Simulation summary

EAM (force field) gives rhombohedral Ag₃Co₄ (R-3m, no. 166) a volume of 14 Å³/atom.

PET-OMat-S (machine-learned potential) gives hexagonal manganese diboride (MnB₂) (P6/mmm, no. 191) a volume of 8 Å³/atom. Experimentally, MnB2 (P6/mmm) has a volume of 7.92 Å³/atom (diffraction).

DFT (PBEsol) predicts that monoclinic GeNi₂V (P2₁/m, no. 11) has a volume of 12 Å³/atom.

MACE-MPA-0 (machine-learned potential) gives rhombohedral AlN₅Zr₄ (R-3m, no. 166) a volume of 12 Å³/atom.

SevenNet-l3i5 (machine-learned potential) gives tetragonal Co₈Fe (I4/mmm, no. 139) a volume of 11 Å³/atom.

DFT (PBEsol) gives NaTaO3 (Cmmm) a volume of 13 Å³/atom. Experiment gives NaTaO3 (Pnma) a volume of 12.54 Å³/atom (diffraction).

PET-OMAD-S (machine-learned potential) predicts that Cd2OTe (I-42d) has a volume of 23 Å³/atom.

TPSS gives tetragonal AsHg₂Na₂P (P-4m2, no. 115) a volume of 24 Å³/atom.

r2SCAN meta-GGA predicts that monoclinic Ni₂P₄Pd₂Zr₃ (Pm, no. 6) has a volume of 16 Å³/atom.

MACE-MPA-0 (machine-learned potential) gives orthorhombic Cr₅Ru₃ (Cmmm, no. 65) a volume of 13 Å³/atom.

r2SCAN meta-GGA predicts that Mn2Ir4InAl (P4/mmm) has a volume of 15 Å³/atom.

r2SCAN meta-GGA predicts that In5AlN3As3 (P3m1) has a volume of 21 Å³/atom.

HSE06 hybrid DFT gives tetragonal Al₂CuPTe₂ (I-4m2, no. 119) a volume of 25 Å³/atom.

r2SCAN meta-GGA predicts that tetragonal AgPt₄Sb₃Sr₂ (P-4m2, no. 115) (-4.5% uniaxial deformation along [001]) has a volume of 23 Å³/atom.

r2SCAN+rVV10 gives rhombohedral AsINi₂ (R3m, no. 160) a volume of 20 Å³/atom.

MACE-MPA-0 (machine-learned potential) predicts that C49 zirconium disilicide (+2.25% uniaxial deformation along [100]) has a volume of 17 Å³/atom. Experimentally, unstrained ZrSi2 (Cmcm) has a volume of 16.79 Å³/atom (diffraction).

DFT-LDA gives rhombohedral CaCdO₆TeZn (R3, no. 146) a volume of 12 Å³/atom.

CHGNet 0.3.0 (machine-learned potential) predicts that trigonal Mn₆O (P-31m, no. 162) (-2.25% uniaxial deformation along [11-20]) (remark: doubtful: it relaxed to a cell whose proportions differ from the given one's by over 8%) has a volume of 10 Å³/atom.

WC gives tetragonal Cd₂Cu₉Ge (P4/mmm, no. 123) a volume of 13 Å³/atom.

r2SCAN meta-GGA gives Sc6Zn6SnPb2 (C2/m) (at 6 GPa) a volume of 18 Å³/atom.

DFT (PBEsol) predicts that orthorhombic Ni₃Rh₂ (Immm, no. 71) (-1.5% (001) biaxial strain) has a volume of 12 Å³/atom.

PET-OMAD-S (machine-learned potential) predicts that trigonal BiI₆KMg (P312, no. 149) (+1% (0001) biaxial strain) has a volume of 43 Å³/atom.

r2SCAN meta-GGA gives BaPd2AsSb (I4/mmm) a volume of 23 Å³/atom.

r2SCAN meta-GGA gives rhombohedral Au₂BaSi (R3m, no. 160) a volume of 25 Å³/atom.

r2SCAN meta-GGA gives orthorhombic Pd₂Ta (Immm, no. 71) a volume of 16 Å³/atom. As measured, it has a volume of 15.36 Å³/atom (diffraction).

r2SCAN+D3(BJ) gives Nb5Te2 (I4/mmm) (+1% biaxial strain in the (001) plane) a volume of 21 Å³/atom.

r2SCAN meta-GGA predicts that trigonal GaInNSb (P3m1, no. 156) (external pressure of 12 GPa) has a volume of 18 Å³/atom.

DFT-LDA predicts that trigonal ordered TiS₁.₅Te₀.₅ (P3m1, no. 156) has a volume of 19 Å³/atom.

MACE-MPA-0 (machine-learned potential) predicts that rhombohedral Hg₂S₂Te₃Zn₃ (R3m, no. 160) has a volume of 29 Å³/atom.

r2SCAN meta-GGA predicts that CoAlSn (Pnma) has a volume of 16 Å³/atom.

EAM (force field) gives W (P63/mmc) a volume of 14 Å³/atom. Experimentally, W (Im-3m) has a volume of 15.85 Å³/atom (diffraction).

DFT (PBEsol) gives monoclinic LaO₈Ta₂Y (P2, no. 3) a volume of 13 Å³/atom.